PBEsol0 run on Hg5STe4 [R3m] finished: computed minimum direct energy gap = 0.592 eV
revPBE run on GaTa [Pmmn], on the lattice of TiTa finished: DOS within ~0.4 eV of EF = 0.675 states/eV per atom
GW (G0W0@PBE) run on Al4P2AsSb [#111], -3.6% uniaxial strain along [110] finished: computed minimum direct energy gap = 0.799 eV
DFT (PBEsol) run on BiAuSe2 [#156] finished: a-axis lattice constant = 4.336 Å, unit-cell parameter c = 7.048 Å, ρ = 8.157 g/cm3, ⟨dNN⟩ = 2.705 Å
PET-MAD-S 1.6+D3(BJ) (machine-learned potential) run on bismuth tribromide (BiBr3) [#14] finished: atomic volume = 35.2 Å³/atom; vs lab value: volume = 33.01 Å³/atom (diffraction)
DFT (PBE) run on NbZrHf2O8 [#25], -0.75% biaxial strain in the (001) plane (remark: doubtful) finished: DOS within ~0.4 eV of EF = 0.262 states/eV per atom
PET-OMAD-S (machine-learned potential) run on GaIn5As6 [#6], -1.5% biaxial strain in the (010) plane finished: atomic volume = 26.8 Å³/atom
optB88-vdW run on phosphorus pentachloride (PCl5) [#14] finished: atomic volume = 27.2 Å³/atom
DFT (PBEsol) run on TiHfPb2O6 [#225] finished: bulk modulus B = 184 GPa
DFT (PBEsol) run on PbLi2GeS4 [#82], -2% biaxial strain in the (001) plane finished: ε⊥ (normal to the (001) plane) = 2.581 %
r²SCAN+D3(BJ) run on α-gallium (remark: doubtful) finished: average Fermi velocity = 7.762 10⁵ m/s
DFT-LDA run on Sn3S2Se4 [#12] finished: computed minimum direct energy gap = 0.820 eV